formula & symmetry & case & theory & remark & result & experimental value \\
\hline
WReSe4 & P-6m2 & - & PBE & - & DOS within ~0.2 eV of EF 0.530 states/eV per atom; spin polarisation of the electronic states near the Fermi level 16.85 %; maximum local spin moment 0.416 μB & - \\
rhombohedral BiFeO₃ & - & - & PBE & not the ground state & net magnetization 0.8 μB per atom & BiFeO3 (perovskite): saturation moment per atom 0.01 μB (in a saturating field, 5 K, weak ferromagnetism of canted antiferromagnet, epitaxial film, SQUID magnetometry) \\
TiWSi4 & Amm2 & - & PET-MAD-S 1.6 (machine-learned potential) & without LO-TO splitting & top zone-centre optical mode 435 1/cm & - \\
theta-Ni₂Si & - & under 15 GPa pressure & r2SCAN & - & DOS within ~0.2 eV of EF 0.500 states/eV per atom & - \\
HfSnTe₄ & P4̄m2 & - & PBEsol & - & ΔEf -0.3 eV/atom & - \\
L12 Cu₃Au & - & - & r2SCAN & - & calculated bandgap energy 0.0 eV & band gap 0 eV (a metal, no gap) \\
ordered Ge₀.₁₈₇₅Si₀.₈₁₂₅ & Cm & - & GLLB-SC & - & me* 0.28 mₑ & - \\
TaNbAsP & Imm2 & - & PET-MAD-S 1.6 (machine-learned potential) & - & cell volume per atom 17 Å³ per atom & - \\
TaFe₂B₄ & Immm & - & PBEsol & - & DOS within ~0.2 eV of EF 0.561 states/eV per atom; spin polarisation of the electronic states near the Fermi level -55.98 %; maximum local spin moment 0.937 μB & - \\
PbS & - & 2D sheet & r2SCAN & - & ionisation energy 4.6 eV & - \\
trigonal Se & - & uniaxial strain ∥ [112̄0]: -2.25%, transverse dimensions constant & LDA & doubtful: it relaxed to a cell whose proportions differ from the given one's by over 8% & E_strained − E_unstrained 2.717 meV per atom; uniaxial normal stress (compression negative) -1.728 GPa & - \\
Ga₅N₄Sb & I4̄m2 & - & PBEsol & - & cell volume per atom 14 Å³ per atom & - \\
ordered Sc₀.₈In₀.₂N & R3̄m & biaxial ε∥ = +0.75%, (101̄0) plane & PET-MAD-S 1.6 (machine-learned potential) & - & E_strained − E_unstrained 1.848 meV per atom; mean in-plane stress (negative in compression) 3.318 GPa & - \\
MgZn3O4 & Amm2 & -2% uniaxial strain along [010] & rigid-ion Morse (force field) & - & E_strained − E_unstrained 1.555 meV per atom; uniaxial normal stress (compression negative) -1.966 GPa & - \\
BaSr2Sn3O9 & P4/mmm & - & HSEsol & - & calculated bandgap energy 2.3 eV & - \\
Pb₂Hg₃S₅ & I4̄m2 & biaxial ε∥ = -2%, (001) plane & PBEsol & - & perpendicular strain ε⊥ along the (001) normal 2.859 % & - \\
GaN & - & uniaxially strained by -0.5% along [112̄0] & HSE06@PBE & - & calculated Eg^dir 2.916 eV & unstrained GaN (wurtzite, P63mc): band gap 3.42 eV \\
alpha-Ta & - & - & r2SCAN & - & DOS within ~0.2 eV of EF 1.265 states/eV per atom; avg. Fermi velocity vF 6.128 10⁵ m/s & - \\
Pb₃S₂Se & P3̄m1 & biaxial ε∥ = -0.8%, (0001) plane & PBEsol & - & calculated bandgap energy 0.0 eV & - \\
Pb2STe & P4/mmm & - & PBE+U & - & cell volume per atom 31 Å³ per atom & - \\
CsCl-type TlI & - & - & PBEsol & - & me* 0.27 mₑ & - \\
CaFe2SiO6 & Cc & - & PBE+U & - & maximum local spin moment 4.280 μB & - \\
Y₅LuTa₂O₁₄ & C2/m & - & SevenNet-l3i5 (machine-learned potential) & - & bulk modulus B 141 GPa & - \\
LiCoO2 & P4/mmm & - & PBEsol & - & cell volume per atom 8 Å³ per atom & LiCoO2 (R-3m): volume 8.06 Å³/atom (diffraction) \\
Na₃VO₄ & I4̄2m & at the lattice parameters of Ag₃VO₄ & PBE & - & me* 2.50 mₑ & - \\
LaAuO2 & R-3m & at 10 GPa & r2SCAN & - & cell volume per atom 18 Å³ per atom & - \\
HfMoO₅ & I4mm & - & HSE06@PBE & - & calculated Eg^dir 2.731 eV & - \\
Si₂O₃H₂ & R3̄ & uniaxially strained by +1.2% along [0001] & r2SCAN & - & calculated bandgap energy 6.9 eV & - \\
WMo₂ReSe₈ & Pmm2 & biaxial ε∥ = +2%, (010) plane & GFN1-xTB (tight binding) & doubtful: it relaxed to a cell whose proportions differ from the given one's by over 8% & cell volume per atom 20 Å³ per atom & - \\
Sc₂InGaO₆ & P6̄m2 & under 6 GPa pressure & PBE & - & calculated Eg^dir 2.921 eV & - \\
Ag₃Sn & P6̄m2 & under 5 GPa pressure & LDA & - & cell volume per atom 17 Å³ per atom & Ag3Sn (Pmmn) at ambient pressure: volume 18.49 Å³/atom (diffraction) \\
Rb₂FeGe₂O₆ & C222₁ & - & PBE+U & - & ΔEf -2.1 eV/atom & - \\